Computed values

Task: estimate the DFT-r2SCAN result for Sc4CSeS2 in P-1 (+2.4% biaxial strain in the (001) plane).
Answer: lattice constant a 7.352 Å, lattice constant b 7.440 Å, lattice constant c 7.313 Å, density 3.930 g/cm³, mean distance to the nearest neighbour 2.472 Å and shortest distance from C to its first shell of neighbours 2.314 Å

Task: estimate the DFT-r2SCAN result for Ge<sub>3</sub>Si<sub>2</sub>C in Cm.
Answer: lattice constant a 12.28 Å, lattice constant b 3.628 Å, lattice constant c 5.227 Å, density 4.507 g/cm³, mean distance to the nearest neighbour 2.139 Å and β of the conventional cell 115.1 °

Task: estimate the r²SCAN+D3(BJ) result for C<sub>14</sub>H<sub>18</sub>Ag<sub>2</sub>Cl<sub>4</sub>N<sub>2</sub> in C2/m.
Answer: lattice constant a 17.68 Å, lattice constant b 6.612 Å, lattice constant c 8.002 Å, density 2.148 g/cm³, mean distance to the nearest neighbour 1.305 Å and β of the conventional cell 109.0 °

Task: estimate the DFT-PBEsol result for plutonium antimonide (PuSb) in P4/mmm.
Answer: lattice constant a 3.452 Å, lattice constant c 4.191 Å, density 12.17 g/cm³ and mean distance to the nearest neighbour 3.217 Å
Experiment gives PuSb (fcc, Fm-3m) a density of 9.86 g/cm³.

Q: What does DFT-r2SCAN give for La<sub>3</sub>RuSn in Pm-3m (at 1 GPa)?
A: The lattice constant a is 5.401 Å, the density is 6.709 g/cm³, the mean distance to the nearest neighbour is 2.924 Å, the shortest distance from Ru to its first shell of neighbours is 2.700 Å, the longest distance from Ru to its first shell of neighbours is 2.700 Å and the change in volume is -1.698 %.

Q: What does DFT-HSE06 give for Cs<sub>3</sub>TaSe<sub>4</sub> in I-42m (at 1.5 GPa)?
A: The lattice constant a is 7.437 Å, the lattice constant c is 13.50 Å, the density is 3.982 g/cm³, the mean distance to the nearest neighbour is 2.780 Å, the shortest distance from Ta to its first shell of neighbours is 2.381 Å and the longest distance from Ta to its first shell of neighbours is 2.381 Å.

Q: What does r²SCAN+D3(BJ) give for C22H4F8O2 in P-1 (at 2 GPa)?
A: The lattice constant a is 4.840 Å, the lattice constant b is 5.094 Å, the lattice constant c is 14.27 Å, the density is 2.185 g/cm³, the mean distance to the nearest neighbour is 1.276 Å and the shortest distance from H to its first shell of neighbours is 1.077 Å.
Measurements on C22H4F8O2 (P-1) find a = 4.894, b = 5.627, c = 14.684 Å (single crystal, 296 K, single-crystal X-ray diffraction, on the paper's own axes).

Q: What does DFT-r2SCAN give for Ga<sub>2</sub>Si<sub>2</sub>O<sub>7</sub> in C2/m (-2.4% uniaxial strain parallel to [001])?
A: The lattice constant a is 6.277 Å, the lattice constant b is 8.187 Å, the lattice constant c is 4.556 Å, the density is 4.502 g/cm³, the mean distance to the nearest neighbour is 1.673 Å and the shortest distance from Si to its first shell of neighbours is 1.584 Å.

Q: What does DFT-HSE06 give for Na<sub>2</sub>Ba<sub>2</sub>UO<sub>2</sub>S<sub>4</sub> in P-1 (+3.6% uniaxial strain parallel to [001])?
A: The lattice constant a is 6.339 Å, the lattice constant b is 6.753 Å, the lattice constant c is 7.075 Å, the density is 4.560 g/cm³, the mean distance to the nearest neighbour is 2.453 Å and the shortest distance from O to its first shell of neighbours is 1.847 Å.

Q: What does DFT-HSE06 give for SrB<sub>2</sub>PtO<sub>6</sub> in R-3?
A: The lattice constant a is 4.856 Å, the lattice constant c is 16.90 Å, the density is 5.778 g/cm³, the mean distance to the nearest neighbour is 1.552 Å, the shortest distance from Pt to its first shell of neighbours is 2.000 Å and the longest distance from Pt to its first shell of neighbours is 2.000 Å.

Q: What does DFT-r2SCAN give for RuIr in P-3m1 (-3% isotropic strain within the (0001) plane)?
A: The lattice constant a is 2.642 Å, the lattice constant c is 8.855 Å, the density is 18.20 g/cm³, the mean distance to the nearest neighbour is 2.625 Å, the shortest distance from Ir to its first shell of neighbours is 2.642 Å and the longest distance from Ir to its first shell of neighbours is 2.779 Å.

Q: What does DFT-PBEsol give for CoNi4Ru2Ge4 in P3m1?
A: The lattice constant a is 3.992 Å, the lattice constant c is 10.12 Å, the density is 9.347 g/cm³ and the mean distance to the nearest neighbour is 2.410 Å.

Task: estimate the DFT-PBEsol result for NpSn<sub>3</sub> in Pm-3m.
Answer: lattice constant a 4.566 Å, density 10.35 g/cm³, mean distance to the nearest neighbour 3.229 Å, shortest distance from Np to its first shell of neighbours 3.229 Å and longest distance from Np to its first shell of neighbours 3.229 Å
Experiment gives NpSn3 (Pm-3m) a = 4.627 Å (AuCu3 type).

Q: What does DFT-HSE06 give for Ga4TaNb3O16 in C2?
A: The lattice constant a is 9.204 Å, the lattice constant b is 11.15 Å, the lattice constant c is 6.727 Å, the density is 6.503 g/cm³, the mean distance to the nearest neighbour is 1.916 Å and the β of the conventional cell is 132.6 °.

Q: What does DFT-HSE06 give for MgHgZn<sub>2</sub>Te<sub>4</sub> in Fmm2?
A: The lattice constant a is 8.904 Å, the lattice constant b is 8.906 Å, the lattice constant c is 12.78 Å, the density is 5.678 g/cm³ and the mean distance to the nearest neighbour is 2.710 Å.

Q: What does DFT-r2SCAN give for VFe<sub>4</sub>AlSi<sub>2</sub> in R3m (-0.8% uniaxial strain parallel to [0001])?
A: The lattice constant a is 3.933 Å, the lattice constant c is 38.27 Å, the density is 6.948 g/cm³, the mean distance to the nearest neighbour is 2.345 Å, the shortest distance from Fe to its first shell of neighbours is 2.300 Å and the longest distance from Fe to its first shell of neighbours is 2.834 Å.

Q: What does DFT-PBEsol give for TiRhCoIn in I-4m2?
A: The lattice constant a is 4.345 Å, the lattice constant c is 6.143 Å, the density is 9.294 g/cm³ and the mean distance to the nearest neighbour is 2.660 Å.

Q: What does DFT-r2SCAN give for PdCo<sub>2</sub>Sn<sub>4</sub> in C2/m (-0.8% isotropic strain within the (100) plane)?
A: The lattice constant a is 12.64 Å, the lattice constant b is 4.082 Å, the lattice constant c is 5.120 Å, the density is 9.030 g/cm³, the mean distance to the nearest neighbour is 2.606 Å and the shortest distance from Sn to its first shell of neighbours is 2.583 Å.

Q: What does DFT-PBEsol give for vanadium(II) sulfide (VS) in P6<sub>3</sub>mc (moments aligned in the same direction)?
A: The lattice constant a is 3.733 Å, the lattice constant c is 6.200 Å, the density is 3.684 g/cm³ and the mean distance to the nearest neighbour is 2.294 Å.
As measured, VS (phase not stated) has a density of 4.89 g/cm³.

Q: What does DFT-PBEsol give for Ga<sub>2</sub>AsSb in R3m?
A: The lattice constant a is 4.169 Å, the lattice constant c is 40.83 Å, the density is 5.450 g/cm³, the mean distance to the nearest neighbour is 2.515 Å, the shortest distance from Ga to its first shell of neighbours is 2.448 Å and the longest distance from Ga to its first shell of neighbours is 2.650 Å.

Task: estimate the r²SCAN+rVV10 result for lead metastannate (PbSnO<sub>3</sub>) in C2/m (+0.75% isotropic strain within the (001) plane).
Answer: lattice constant a 14.34 Å, lattice constant b 3.274 Å, lattice constant c 7.517 Å, density 8.089 g/cm³, mean distance to the nearest neighbour 2.097 Å and shortest distance from Sn to its first shell of neighbours 2.036 Å
When unstrained PbSnO3 (phase not stated) is measured, the density is 8.1 g/cm³.

Task: estimate the DFT-r2SCAN result for Ta3N5 in Cmcm (-0.5% biaxial strain in the (100) plane).
Answer: lattice constant a 3.898 Å, lattice constant b 10.23 Å, lattice constant c 10.26 Å, density 9.955 g/cm³, mean distance to the nearest neighbour 1.996 Å and shortest distance from N to its first shell of neighbours 1.946 Å
As measured, Ta3N5 (Cmcm) has a = 3.893, b = 10.264, c = 10.264 Å (diffraction, on the paper's own axes). As measured, unstrained Ta3N5 (Cmcm) has a density of 9.85 g/cm³.

Task: estimate the DFT-PBEsol result for TiWO<sub>5</sub> in Pmc2<sub>1</sub> (+1.5% uniaxial strain parallel to [100]).
Answer: lattice constant a 3.432 Å, lattice constant b 11.56 Å, lattice constant c 5.654 Å, density 4.614 g/cm³, mean distance to the nearest neighbour 1.792 Å and shortest distance from O to its first shell of neighbours 1.722 Å

Q: What does DFT-r2SCAN give for zinc monoxide (ZnO) in P3m1 (+3.6% isotropic strain within the (0001) plane)?
A: The lattice constant a is 3.354 Å, the lattice constant c is 15.16 Å, the density is 5.492 g/cm³, the mean distance to the nearest neighbour is 1.999 Å, the shortest distance from O to its first shell of neighbours is 1.994 Å and the longest distance from O to its first shell of neighbours is 2.007 Å.
Measurements on unstrained ZnO (P63mc) find a density of 5.6 g/cm³ (pigment).